Simulation summary

crystal  symmetry  functional  computed smallest direct band-gap energy E_g,dir [eV]  experimental value
ScInSb2B3N3Te6  #143  HSE06  0.93  -
AlAs  #55  HSE06  2.34  AlAs (F-43m): smallest direct gap = 3.02 eV (at room temperature)